Crystal & Space group & Case & Functional & Remark & Result & expt. \\
\hline
PtSiTi & F4̄3m & uniaxial strain ε = -0.5% along [001] & DFT-LDA & - & calculated smallest direct gap 1.680 eV & - \\
Mo4S7Se & Cm & +1.6% biaxial strain in the (100) plane & GFN1-xTB (tight binding) & doubtful: it relaxed to a cell whose proportions differ from the given one's by over 8% & volume 18.7 Å³/atom & - \\
CsO₉W₃ & P6/mmm & - & SevenNet-l3i5 (machine-learned potential) & - & volume 14.7 Å³/atom & - \\
cubic perovskite lead metastannate & - & - & GLLB-SC & - & calculated smallest direct gap 4.129 eV & PbSnO3 (Fd-3m): band gap = 2.8 eV (powder, UV-vis diffuse reflectance) \\
S₈Se₂Sn₄Zr & P3m1 & under biaxial strain of +1% in the (0001) plane & PBE+D3(BJ) & - & lattice constant a 3.732 Å; lattice constant c 28.92 Å; density 4.668 g/cm³; mean distance to the nearest neighbour 2.609 Å; shortest distance from Se to its first shell of neighbours 2.696 Å; longest distance from Se to its first shell of neighbours 2.697 Å & - \\
MoS₈VW₂ & Pmm2 & under biaxial strain of -2% in the (010) plane & PBE+D3(BJ) & - & density of states within about 0.4 eV of the Fermi level 0.244 states/eV per atom; energy relative to the unstrained cell 12.77 meV/atom; mean in-plane stress, positive in tension -6.007 GPa & - \\
AsO₁₀PSb₂ & C2 & uniaxial strain ε = -0.75% along [001] & HSE06@PBE & - & calculated band gap 3.90 eV & - \\
Al₈Cu₃Rh & C2 & under biaxial strain of -2.4% in the (001) plane & optB88-vdW & - & calculated band gap 0.00 eV & - \\
InS & P63/mmc & at 1.5 GPa & r²SCAN+rVV10 & - & density of states within about 0.2 eV of the Fermi level 0.454 states/eV per atom; mean Fermi velocity 5.890 10⁵ m/s & - \\
rhombohedral germanium monotelluride & - & under biaxial strain of -1% in the (0001) plane & PET-OMat-S (machine-learned potential) & - & volume 28.2 Å³/atom & unstrained GeTe (Fm-3m): volume = 27.16 Å³/atom (diffraction) \\
Sn2GeTe3 & P-3m1 & +1.6% uniaxial strain along [1-100] & DFT (PBE) & - & mean transverse strain -0.421 % & - \\
FeRu & R3̄m & - & PET-OMat-S (machine-learned potential) & not the ground state & lowest optical phonon at the zone centre (negative if imaginary) 108.9 cm⁻¹ & - \\
O₇Pb₃Zr₂ & I4/mmm & - & WC & doubtful: it includes the strain energy of another functional's geometry & formation energy -2.22 eV/atom & - \\
C₂Nb₂Sr & P2/m & +2% biaxial (010) strain at constant perpendicular cell length & TPSS & - & density of states within about 0.2 eV of the Fermi level 0.612 states/eV per atom & - \\
Au₄BeO₆ & R3̄m & - & SevenNet-l3i5 (machine-learned potential) & - & volume 15.4 Å³/atom & - \\
LuNi4Sn & F-43m & +1% biaxial strain in the (001) plane & DFT (PBE) & - & density of states within about 0.2 eV of the Fermi level 0.895 states/eV per atom; energy relative to the unstrained cell 1.340 meV/atom; mean in-plane stress, positive in tension 1.616 GPa & - \\
ideal β-cristobalite GeO2 & Fd-3m & - & DFT (r2SCAN) & - & volume 20.7 Å³/atom & GeO2 (P42/mnm): volume = 9.26 Å³/atom (diffraction) \\
Ga₈P₇Sb & Cm & uniaxial strain ε = +3% along [010] & HSE06@PBE & - & calculated band gap 0.98 eV & - \\
GeO₄Si & C222₁ & under biaxial strain of +1% in the (001) plane & DFT (PBEsol) & - & energy relative to the unstrained cell 0.353 meV/atom; mean in-plane stress, positive in tension 0.521 GPa & - \\
lithia & Fm3̄m & - & HSE06+D3(BJ) & - & calculated band gap 6.64 eV & band gap = 8.0 eV (single crystal) \\
O₆Si₂Ti & C222 & cell parameters taken from GeSi₂O₆ & LDA+U & - & calculated band gap 4.75 eV & - \\
Al₂Sr & Fd3̄m & cell parameters taken from BaAl₂ & PET-OMat-S (machine-learned potential) & - & longitudinal speed of sound in a polycrystal 4.922 km/s; transverse speed of sound in a polycrystal 3.252 km/s; elastic Debye temperature 357.9 K & - \\
stishovite (silicon dioxide) & - & - & DFT (PBEsol) & - & lattice constant a 4.194 Å; lattice constant c 2.683 Å; density 4.228 g/cm³; mean distance to the nearest neighbour 1.768 Å & a = 4.178 Å (stishovite, 296 K, X-ray diffraction), density = 4.289 g/cm³ (stishovite) \\
Cs₃NbO₈ & I4̄2m & cell parameters taken from Rb₃NbO₈ & DFT (PBE) & doubtful & hole mass (harmonic mean over directions) 3.323 m_e & - \\